Li7Ni2N3 in P-3m1, No. 164, double counting: fixed, bands: r2scan, kelvin: 600
functional: r2SCAN+DMFT at 600 K with a fixed double counting, paramagnetic
charge gap of the paramagnetic DMFT solution: 0.0 eV
largest long-lived local moment of the paramagnet along a single axis from dynamical mean-field theory: 0.53 μB
maximum DMFT instantaneous local moment √⟨m_z²⟩: 1.08 μB

Zr2Fe2Sn in P4/mbm, No. 127
functional: r²SCAN
rigidity modulus: 60 GPa
Young's modulus of elasticity: 153 GPa

Mg2MnSc2V3O2(PO4)4(OH)F in P1, No. 1
functional: r2SCAN+U
total magnetic moment per atom: 0.00 Bohr magnetons per atom

Zn2InCrS5 in Pc, No. 7
functional: r2SCAN+rVV10
crystal density: 4.09 g cm⁻³
E_hull (compound itself excluded from the hull): 50 meV per atom
cohesive energy Ec: 3.71 eV/atom

LiCN (lithium cyanide) in Cmcm, No. 63, (111) facet
functional: r²SCAN
vacuum work function: 3.61 eV

CaAuGaO4 in Pnna, No. 52
functional: r²SCAN
E_f: -1.79 eV/atom

MgHf3Mo in P4/mmm, No. 123
functional: r²SCAN
cell volume per atom: 20.7 Å^3/atom

Zn2TiMoN4 in P63/mmc
functional: r²SCAN
crystal density: 6.51 g cm⁻³
E_hull (compound itself excluded from the hull): 103 meV per atom
cohesive energy Ec: 4.73 eV/atom
Fermi-level density of states: 0.29 per eV per atom

La5Cu4GaAl15 in P1, No. 1
functional: r²SCAN
rigidity modulus: 55 GPa
Young's modulus of elasticity: 135 GPa

FeThN2(102) surface in P4/mmm, No. 123
functional: r²SCAN
vacuum work function: 2.66 eV

TiNb2Al in Fm-3m, No. 225
functional: r²SCAN
cell volume per atom: 17.2 Å^3/atom

GdBrCl in Pm, No. 6
functional: r2SCAN+rVV10
rigidity modulus: 12 GPa
Young's modulus of elasticity: 31 GPa

KLaVWO6 in R-3
functional: HSE
theoretical lowest direct bandgap: 1.49 eV
crystal density: 6.74 g cm⁻³

PbTiO4 in Pca21, No. 29
functional: r2SCAN+rVV10
E_f: -2.20 eV/atom

PdTiO4 in I-4m2, No. 119
functional: r2SCANh
E_f: -1.74 eV/atom

MnScMoO4 in Imma, No. 74
functional: r2SCAN+U
crystal density: 4.97 g cm⁻³
E_hull (compound itself excluded from the hull): -6 meV per atom

NiSc2O4 in P4122
functional: r2SCAN+U
theoretical lowest direct bandgap: 4.15 eV

K4FeTe3 in C2/c
functional: r²SCAN
crystal density: 3.12 g cm⁻³
E_hull (compound itself excluded from the hull): 34 meV per atom
cohesive energy Ec: 2.82 eV/atom

WO3 in P63
functional: r²SCAN
cell volume per atom: 14.9 Å^3/atom
expt.: WO3 (P21/c): volume = 13.24 Å³/atom (diffraction)

SrCuSb2O5 in P-1, No. 2
functional: r²SCAN
cell volume per atom: 17.1 Å^3/atom

Ca3O2 in Cmcm, No. 63
functional: r²SCAN
E_f: -2.53 eV/atom

Y2ZrGeTe6 in C2/m, No. 12
functional: r2SCAN+rVV10
total magnetic moment per atom: 0.00 Bohr magnetons per atom

rock-salt NbC in Fm-3m, compare: mixture
functional: LDA against the same mixture relaxed again
LDA energy relative to the mixture of competing phases: 7 meV per atom

InSbSiSe5 in Pc
functional: r2SCAN+rVV10
cell volume per atom: 27.3 Å^3/atom

CoHfS3 in R-3m
functional: r2SCAN+rVV10
total magnetic moment per atom: 0.00 Bohr magnetons per atom

MnRu2Se5 in Cmc21
functional: r2SCAN+rVV10
remark: the magnetic order is undecided
maximum atomic magnetic moment μ_max: 4.29 μB
net magnetization: 0.00 T
energy by which FM order is favored over the best competing order: -94 meV per magnetic atom

Sc3MoN5 in P63/mmc, No. 194
functional: r²SCAN
E_f: -1.37 eV/atom

FeBeSi in P4/nmm, No. 129
functional: r²SCAN
total magnetic moment per atom: 0.71 Bohr magnetons per atom

Ta2MoO7 in C2/c
functional: r2SCAN+U+rVV10
remark: the magnetic order is undecided
maximum atomic magnetic moment μ_max: 1.18 μB
net magnetization: 0.20 T
energy by which FM order is favored over the best competing order: 0.0 meV per magnetic atom

BiSc2AlTe5 in P21/m, No. 11, ISPIN = 1
functional: r2SCAN+rVV10
cell volume per atom: 32.8 Å^3/atom

MgTcO3 in R3c, No. 161
functional: HSE
cell volume per atom: 10.5 Å^3/atom

CuCdSi3As5 in C2, No. 5
functional: r2SCAN+rVV10
cell volume per atom: 21.7 Å^3/atom